PBE run on zirconium hafnium oxide ZrHf2O6 (C222) (remark: without LO-TO splitting) finished: highest-frequency Γ mode without LO–TO splitting = 947 cm⁻¹
r²SCAN run on L10 CoPt (P4/mmm) (remark: without LO-TO splitting) finished: highest-frequency Γ mode without LO–TO splitting = 207 cm⁻¹
MACE-MPA-0 (machine-learned potential) run on neodymium zinc titanium oxide Nd2ZnTiO6 (P4/mmm) (remark: without LO-TO splitting) finished: highest-frequency Γ mode without LO–TO splitting = 682 cm⁻¹
PET-OMat-S (machine-learned potential) run on Co-Cu compound CoCu (P-6m2) (remark: without LO-TO splitting) finished: highest-frequency Γ mode without LO–TO splitting = 262 cm⁻¹
PBEsol run on ordered SnSe0.5Te0.5 (R-3m) (remark: without LO-TO splitting) finished: highest-frequency Γ mode without LO–TO splitting = 127 cm⁻¹
PBEsol run on Ca3SiSe (Imma), -3% (001) biaxial strain (remark: without LO-TO splitting) finished: highest-frequency Γ mode without LO–TO splitting = 301 cm⁻¹
PBE run on ordered Mg0.75Zn0.25O (P-43m), (001) plane strained biaxially by -1.5%, remaining dimensions unchanged (remark: without LO-TO splitting) finished: highest-frequency Γ mode without LO–TO splitting = 540 cm⁻¹
LDA run on AsPSeTe2 (R3m) (remark: without LO-TO splitting) finished: highest-frequency Γ mode without LO–TO splitting = 302 cm⁻¹
PBE run on ordered HgS0.5Se0.5 (P-4m2) (remark: without LO-TO splitting) finished: highest-frequency Γ mode without LO–TO splitting = 212 cm⁻¹
PBEsol run on wurtzite BP (P63mc), at 2.5 GPa (remark: without LO-TO splitting) finished: highest-frequency Γ mode without LO–TO splitting = 819 cm⁻¹; vs observed: BP (zinc blende, F-43m) at ambient pressure: highest zone-centre phonon 794 cm⁻¹ (300 K, Raman scattering)
optB88-vdW run on sodium antimonide NaSb (P4/mmm) (remark: without LO-TO splitting) finished: highest-frequency Γ mode without LO–TO splitting = 179 cm⁻¹
PET-OMat-S (machine-learned potential) run on Hf2Ag (I4/mmm), at 1.5 GPa (remark: without LO-TO splitting) finished: highest-frequency Γ mode without LO–TO splitting = 156 cm⁻¹